r2SCAN run on TaLiN2 (space group Fd-3m, #227) finished: calculated electronic band gap = 0.47 eV
r2SCAN run on CuLa (space group Pnma, #62) finished: net spin moment = 0.00 μ_B/atom
PBE run on RuPu3 (space group Pnma, #62) finished: net spin moment = 4.18 μ_B/atom
r2SCAN+U run on Mo2SrO4 (space group I4_1/amd, #141) finished: maximum local magnetic moment = 1.77 Bohr magnetons, magnetization = 0.00 T, min(E_non-FM) − E_FM = -42 meV per magnetic atom
HSE06 run on AlGaCdTe4 (space group I-4, #82) finished: calculated electronic band gap = 1.98 eV
r2SCAN+rVV10 run on CsRb3Cl4 (space group P4/mmm) finished: net spin moment = 0.00 μ_B/atom
r2SCAN+U run on MnCrO4H (space group Pc, #7) finished: atomic volume = 8.4 A^3/atom
HSE06 run on BePO2N (space group Cc, #9) finished: calculated electronic band gap = 7.95 eV
r2SCAN run on Ru2LaSrO6 (space group I4/mmm, #139) finished: calculated density = 7.04 g/cm³, signed distance to the hull of all other phases (positive above) = 36 meV/atom, E_coh per atom = 5.74 eV/atom, density of states at the Fermi level = 0.41 per eV per atom
PBE run on SrSi6N8 (space group Imm2, #44) finished: calculated electronic band gap = 3.23 eV [expt.: band gap 3.6 eV (powder, diffuse reflectance edge)]
PBE run on ordered Rb0.5Li0.5H (space group P4/nmm, #129) finished: formation energy from the elements = -0.26 eV/atom
r2SCAN run on Li2B2O3F2 (space group P21) finished: optical dielectric constant calculated with r2SCAN = 2.33